Computed values

CsCl-type MgPd (Pm-3m) by DFT-PBEsol -> atomic volume 15.5 Å^3/atom [measured: volume = 15.78 Å³/atom (diffraction)]
Sn8S2Se5Te (Pm) by rev-vdW-DF2 -> mean radius of the first coordination shell around the tin site 2.789 Å
orthorhombic Au2Cs2N3PZr2 (Fmm2) by DFT-PBEsol -> electron effective mass m* 0.29 m_e
chalcopyrite As2MgSi by DFT (LDA) -> electron effective mass m* 0.33 m_e
monoclinic GeIn2O7Si (Cm), [100], [010] shear strain component = +4.5% by DFT (LDA) -> calculated direct band gap 2.320 eV
trigonal S7SeSn4 (P3m1), +2.4% (0001) biaxial strain, out-of-plane dimension fixed by DFT (LDA) (remark: doubtful: it includes the strain energy of another functional's geometry) -> energy relative to the unstrained structure 25.16 meV atom⁻¹
CoAgSi2 (Pmn21) by DFT-PBEsol -> density of states N(E) averaged over approximately EF ± 0.2 eV 0.403 states/eV per atom
trigonal Cr2PtSe2Te4 (P3m1), +3% (0001) biaxial strain, out-of-plane dimension fixed by rev-vdW-DF2 -> density of states N(E) averaged over approximately EF ± 0.2 eV 0.465 states/eV per atom, spin polarisation in the vicinity of the Fermi level 38.57 %, maximum local spin moment 2.894 μB, energy relative to the unstrained structure 17.11 meV atom⁻¹, mean in-plane normal stress in the tension-positive convention 3.625 GPa
orthorhombic AlC4Hf2Ti (Pmmm), -0.5% strain applied along the [100] axis by BLYP -> calculated bandgap 0.00 eV
hexagonal AuLiTe (P6_3/mmc) by DFT-PBEsol -> length of lattice vector a 4.621 Å, mass per unit volume 8.055 g/cc, average nearest-neighbor distance 2.860 Å
BiAlO3 (Pmm2), at 6 GPa by DFT-PBE -> length of lattice vector a 2.983 Å, unit-cell edge length b 3.886 Å, c 5.149 Å, mass per unit volume 7.902 g/cc, average nearest-neighbor distance 1.992 Å, shortest O nearest-neighbour distance 1.896 Å [measured: BiAlO3 (perovskite, R3c) at ambient pressure: density = 8.201 g/cm³ (from unit-cell volume)]
orthorhombic Mo3S8Sn (Pmm2), under biaxial strain of +1.2% in the (010) plane by PBE+D3(BJ) -> energy relative to the unstrained structure 3.368 meV atom⁻¹, mean in-plane normal stress in the tension-positive convention 2.510 GPa
cubic Ag3CdNiSe4 (P-43m) by PET-OMat-S (machine-learned potential) -> atomic volume 25.3 Å^3/atom
trigonal CTi (P3m1) by rVV10 -> atomic volume 11.4 Å^3/atom [measured: CTi (Fm-3m): volume = 10.13 Å³/atom (diffraction)]
Sr2ZrNbO6 (I4/m), -2.4% biaxial strain in the (100) plane by CHGNet 0.3.0 (machine-learned potential) -> energy relative to the unstrained structure 9.401 meV atom⁻¹, mean in-plane normal stress in the tension-positive convention -4.627 GPa
tetragonal N2NbZr (P4/mmm) by PET-OMAD-S (machine-learned potential) -> formation energy -1.56 eV per atom
tetragonal Hf2LaNaO6 (P4/mmm) by DFT-r2SCAN (remark: doubtful) -> electron effective mass m* 1.19 m_e
cubic N4Sc3Ti (Pm-3m) by PET-OMAD-S (machine-learned potential) -> atomic volume 10.6 Å^3/atom
orthorhombic Al2Co3GeO8 (Imm2), uniaxially strained by -2.25% along [100], zero transverse strain by DFT-PBEsol -> calculated bandgap 0.00 eV
monoclinic HfO8TiZr2 (P2/m) by DFT-r2SCAN -> atomic volume 12.2 Å^3/atom
orthorhombic LuO4Sb (P2_12_12) by SevenNet-0+D3(BJ) (machine-learned potential) -> G_VRH 61.53 GPa, aggregate Young's modulus Y (VRH) 163.5 GPa, ν (Hill average) 0.329, polycrystalline P-wave velocity 5.488 km/s, polycrystalline transverse sound velocity 2.772 km/s, θD^el 399.0 K
gamma-CuI, pressure: 4 GPa by GW (G₀W₀@PBE) -> calculated bandgap 1.93 eV [measured: CuI (F-43m) at ambient pressure: band gap = 2.95 eV (298 K)]
trigonal Se4SnV (P3m1) by PBE+D3(BJ) -> density of states N(E) averaged over approximately EF ± 0.2 eV 0.422 states/eV per atom, spin polarisation in the vicinity of the Fermi level 70.47 %, maximum local spin moment 1.270 μB
trigonal Ni3PbPtSi (P3m1) by DFT-PBEsol -> atomic volume 14.1 Å^3/atom
tetragonal O4PY (I4_1/amd), same cell size and shape as YAsO4 by DFT-PBEsol -> calculated bandgap 5.24 eV [measured: unstrained O4PY (I41/amd): optical gap = 8.55 eV (powder, 7 K, exciton peak in VUV luminescence excitation spectrum)]
fcc Ir by DFT (LDA) -> mass per unit volume 22.82 g/cc, length of lattice vector a 3.825 Å [measured: density = 22.5 g/cm³ (given as specific gravity), a = 3.839 Å (fcc, 293 K)]
SrPd2Ge2 (I4/mmm) by DFT-PBEsol -> formation energy -0.73 eV per atom
trigonal Bi3GeSbTe7 (P3m1), +2.4% (0001) biaxial strain, out-of-plane dimension fixed by r2SCAN+rVV10 -> electron effective mass m* 0.15 m_e
orthorhombic BiCuH4 (Cmmm), pressure: 8 GPa by DFT-PBE -> Fermi-level density of states 0.197 states/eV per atom
VNbO5 (Pm), +1.6% biaxial strain in the (001) plane by GW (G₀W₀@PBEsol) -> calculated bandgap 2.13 eV
hexagonal AlGaIn2S6 (P-6m2) by DFT-PBEsol -> formation energy -0.65 eV per atom
cubic ClCsO4, under biaxial strain of +3.6% in the (111) plane by revPBE -> atomic volume 23.9 Å^3/atom [measured: unstrained ClCsO4 (F-43m): volume = 21.01 Å³/atom (diffraction)]